Calculated properties

B20 PtAl [P213], (001) surface, 4.9 Å film; DFT-LDA; computed bandgap: 0.00 eV; vs measured: bulk PtAl (cubic chiral B20 (FeSi type), P213): band gap = 0 eV (metallic, no gap)
B19 MoIr [Pmma], (110) surface, 10.6 Å film; DFT (PBE); N(E) within ~0.2 eV of E_F: 0.897 states/eV per atom
Bi3TeSe2 [P3m1], neutral Bi vacancy (site 6 of 6), 36-atom cell; r²SCAN+D4; M_tot per cell: 0.987 Bohr magnetons; maximum site-projected spin moment: 0.083 Bohr magnetons
K₂PdCl₄ [P4/mmm, tetragonal]; revPBE; formation energy: -1.50 eV atom⁻¹; vs measured: formation enthalpy = -1083.6 kJ/mol (single crystal, 298 K)
α-quartz SiO₂, (0001) surface, 9.1 Å thick film; r2SCAN meta-GGA; ionisation energy: 8.73 eV; vs measured: SiO2 (amorphous): ionisation energy = 9.4 eV
In3Ga2P2As3 [R3m], (11-20) surface, 8.4 Å film; PBE+D3(BJ); ionisation energy: 5.02 eV
ZrMoS4 [Cm]; PBE+D3(BJ); formation energy: -1.13 eV atom⁻¹
face-centered cubic Rh, (111) surface, 11.1 Å thick film; DFT (PBE); E_vac − E_F: 5.18 eV; vs measured: work function = 5.46 eV (single crystal, (111) face, recommended value from a review of measurements)
TaSiC₂ [P3m1, trigonal], neutral vacancy on the silicon sublattice (V_Si) (site 1 of 3), 36-site supercell; DFT (PBE); N(E) within ~0.4 eV of E_F: 0.326 states/eV per atom
InAl2P2As [Imm2]; DFT (PBEsol); polycrystalline shear modulus in the Voigt-Reuss-Hill approximation: 38.59 GPa; E_Hill: 98.96 GPa; ν_VRH: 0.282; empirically predicted hardness H_V: 5.828 GPa; polycrystalline longitudinal sound velocity: 5.845 km s⁻¹
Ti₂NbMoN₄ [P3̄m1, trigonal], neutral vacancy on the molybdenum sublattice (V_Mo), 32-site supercell; r2SCAN meta-GGA; mean radial shift ⟨Δr⟩ of the defect's first neighbours (negative if inward): 0.057 Å; largest displacement magnitude among host-lattice atoms: 0.195 Å
GeSi₂N₄ [Imma, orthorhombic], neutral vacancy on the silicon sublattice (V_Si) (6-fold site), 28 atoms per supercell, pure elements as reference; DFT (PBE) (remark: doubtful: it includes the strain energy of another functional's geometry); energy of formation: 8.57 eV
layered hexagonal AlN [P6₃/mmc, hexagonal], (101̄0) surface, 17.2 Å thick film; PBE0@PBE; computed lowest direct bandgap: 3.742 eV; vs measured: AlN (F-43m): smallest direct gap = 5.93 eV (film, spectroscopic ellipsometry)
PdPt₂Ni₁₂ [C2/m, monoclinic]; DFT (PBE); avg. distance from Pd to its 12 NNs: 2.638 Å; avg. distance from Pt to its 12 NNs: 2.634 Å
Cu₂WS₂Se₂ [Cmm2, orthorhombic]; PET-MAD-S 1.6+D3(BJ) (machine-learned potential) (remark: without LO-TO splitting); highest-frequency Γ mode without LO–TO splitting: 439 cm^-1
TaWTe₄ [P6̄m2, hexagonal], iodine atom occupying a tellurium lattice site (I_Te) (next to 3 W), doped with 25% iodine; LDA (VWN); N(E) within ~0.4 eV of E_F: 0.846 states/eV per atom
GaTeCl [Pnnm, orthorhombic], sheet, thickness 1 layer; SCAN (remark: doubtful: it includes the strain energy of another functional's geometry); formation energy: -0.79 eV atom⁻¹
ZnAl2Se4 [I-4], neutral Al vacancy (site 1 of 2), 35-atom cell, from the pure elements; r2SCAN meta-GGA; energy of formation: 4.41 eV
1T-PdTe₂, (101̄0) surface, 17.7 Å thick film; DFT (PBE); E_vac − E_F: 4.72 eV
Fe₂CoNi [Cmcm, orthorhombic]; EAM (force field) (remark: doubtful: it relaxed to a cell whose proportions differ from the given one's by over 8%); lowest zone-centre optic mode frequency (negative when imaginary): 73.07 cm^-1
CdZn₃SO₃ [Pm, monoclinic], silver atom occupying a cadmium lattice site (Ag_Cd), 1 in every 4, with +1.5% equibiaxial strain parallel to (001) in the ordered crystal's frame; DFT (PBEsol); M_tot per cell: 1 Bohr magnetons; maximum site-projected spin moment: 0.266 Bohr magnetons
CoNiGeSi [Pmm2, orthorhombic], (110) surface, 8.9 Å thick film; SevenNet-0 (machine-learned potential) (remark: doubtful: the cells may differ in a second way, such as a distortion that only some of them made, so their differences needn't come from the stated change); surface formation energy: 0.80 J m-2
TiTa₂NbC₄ [Cmmm, orthorhombic], germanium atom occupying a carbon lattice site (Ge_C) (next to 1 Nb, 4 Ta and 1 Ti), doped with 6.25% germanium; DFT-LDA; N(E) within ~0.4 eV of E_F: 0.331 states/eV per atom
Pd₆Si₂Ge [P6̄, hexagonal]; PET-OMat-S (machine-learned potential); polycrystalline shear modulus in the Voigt-Reuss-Hill approximation: 49.21 GPa; E_Hill: 134.3 GPa; maximum zone-centre phonon frequency ω_max of the modelled cell: 347.2 cm^-1; ΔE_mix vs. P6̄2m Pd₂Ge and P6̄2m Pd₂Si: -13.43 meV atom⁻¹